crystal; space group; case; theory; remark; volume [Å³/atom]; lab value
α-NaMnO2; C2/m; -; PET-OMat-S (machine-learned potential); not the ground state; 11.3; volume 10.70 Å³/atom (diffraction)
3R-ScAgO2; -; -; PET-OMAD-S (machine-learned potential); -; 13.5; -
LaLuO3; P63/mmc, no. 194; -; MACE-MPA-0 (machine-learned potential); -; 16.2; -
GaBAs2; R3m, no. 160; 6 GPa; PET-MAD-S 1.6 (machine-learned potential); -; 17.0; -
tetragonal BaTiO3; P4mm, no. 99; -3% uniaxial strain parallel to [001]; rigid-ion Morse (force field); doubtful; 12.7; unstrained BaTiO3 (P4mm): volume 12.86 Å³/atom (diffraction)
NiFe; R-3m; +1% biaxial strain in the (0001) plane; DFT-PBE; -; 11.5; unstrained NiFe (P4/mmm): volume 11.49 Å³/atom (diffraction)
Ni2GeSi; Pmc21, no. 26; -1.2% uniaxial strain parallel to [100]; DFT-PBEsol; -; 12.4; -
NaIn; Fd-3m; -; DFT-PBE; -; 26.0; volume 24.63 Å³/atom (diffraction)